First-principles data

Q: What does r²SCAN give for the (2 1 1) facet of Co2OsGe4 (I41/a) (spin polarization neglected)?
A: The γ_surf is 1.76 J m⁻².

Q: What does GGA-PBEsol give for LuHfInN (P63mc)?
A: The modulus of rigidity (G) is 86 GPa and the modulus of elasticity is 210 GPa.

Task: estimate the r²SCAN result for Zr4BN3 (Pm-3m).
Answer: ρ 6.87 g/cc, ΔE vs. competing phases 21 meV per atom, cohesive energy per atom 7.08 eV atom⁻¹ and density of states at the Fermi level 0.30 per eV per atom

Task: estimate the r²SCAN result for LaCuZnP2 (P3m1).
Answer: volume per atom 19.3 Å³ per atom

Q: What does r²SCAN+rVV10 give for the (01-14) surface of PtSn3Se4S4 (P-3m1)?
A: The γ_surf is 0.54 J m⁻².

Task: estimate the r²SCAN result for ZnMn2WN4 (Pmn21).
Answer: volume per atom 12.5 Å³ per atom

Task: estimate the HSE06, on the structure from r²SCAN result for fergusonite YNbO4 (C2/c).
Answer: ion-clamped dielectric constant from the HSE06 hybrid functional 4.24

Task: estimate the HSE result for rhombohedral BaTiO3 (R3m).
Answer: theoretical Eg 4.11 eV
In the lab, BaTiO3 (P4mm) shows a band gap of 3.05 eV (approximate value).

Task: estimate the r²SCAN result for chalcopyrite BeSnAs2 (I-42d).
Answer: ρ 5.18 g/cc, ΔE vs. competing phases -73 meV per atom and cohesive energy per atom 3.45 eV atom⁻¹

Task: estimate the r²SCAN result for Li2VO2 (P-3m1).
Answer: volume per atom 8.6 Å³ per atom

Q: What does G0W0 from r²SCAN give for PbP (I4mm)?
A: The G0W0 electron lifetime at 2 eV is 18.5 fs, the hot-electron inelastic mean free path at 2 eV calculated with G0W0 is 10.3 nm, the hot-electron inelastic mean free path at 5 eV calculated with G0W0 is 2.3 nm, the hot-hole lifetime at 2 eV (G0W0) is 4.7 fs and the inelastic mean free path (IMFP) of 2 eV holes from G₀W₀ is 4.1 nm.

Q: What does r²SCAN give for PbCuOTe (P4/nmm)?
A: The volume per atom is 22.4 Å³ per atom.

Task: estimate the r²SCAN result for PbCuOSe (P4/nmm).
Answer: minimum plasma frequency over all directions 1.25 eV, max. eigenvalue of the ωp tensor 3.48 eV, plasma frequency ωp along a 3.48 eV, plasma frequency along the b axis 3.48 eV, intraband plasma frequency for c-axis polarisation 1.25 eV and √⟨v_F²⟩ 3.73 10⁵ m/s

Q: What does Boltzmann equation in r²SCAN give for rutile-type SiO2 (temperature: 300)?
A: The BTE-calculated mean phonon thermal conductivity κph at 300 K using the r²SCAN functional is 83.96 W/(m·K), the lattice thermal conductivity along the least conductive direction at 300 K (r2SCAN) is 66.2 W/(m·K), the lattice thermal conductivity anisotropy ratio κ_max/κ_min at 300 K (BTE, r2SCAN) is 1.81, the mean relative spectral width of the phonon modes at 300 K from Boltzmann transport theory at the r²SCAN level is 0.46 % and the coherence fraction κC/(κP + κC) at 300 K from r2SCAN BTE calculations is 0.42 %.
In experiments on it, the thermal conductivity is 80 W/(m K) (single crystal, 295 K, time-domain thermoreflectance).

Q: What does r²SCAN with the coupling to phonons give for In11S16 (R-3m)?
A: The Sommerfeld constant γ from r2SCAN is 2.73 mJ/(mol K²).

Task: estimate the r²SCAN+rVV10 result for rutile TaO2.
Answer: ρ 10.12 g/cc, ΔE vs. competing phases 84 meV per atom, cohesive energy per atom 7.53 eV atom⁻¹ and density of states at the Fermi level 0.37 per eV per atom
In experiments on TaO2 (P42/mnm), the density is 10 g/cm³ (tetragonal, 298 K).

Q: What does r²SCAN give for RaSnF6 (R-3)?
A: The volume per atom is 15.4 Å³ per atom.

Task: estimate the r²SCAN result for ScRu4B4 (I41/acd).
Answer: E_form -0.50 eV atom⁻¹

Q: What does r²SCAN give for MgP2 (Pna21)?
A: The magnetization M is 0.00 Bohr magnetons per atom.

Task: estimate the r²SCAN result for the (0 1 1) facet of Pb4Sn2TaAsO13 (C2).
Answer: γ_surf 0.93 J m⁻²

Task: estimate the r²SCAN result for Ba2AuO4 (I4/mmm).
Answer: E_form -1.82 eV atom⁻¹

Q: What does r²SCAN give for NpMn2 (Fd-3m)?
A: The B0 is 67 GPa.

Task: estimate the r²SCAN result for Sc2RhIr (Fm-3m).
Answer: E_form -1.11 eV atom⁻¹

Task: estimate the HSE result for BeCN2 (Cc).
Answer: theoretical minimum direct band gap 3.38 eV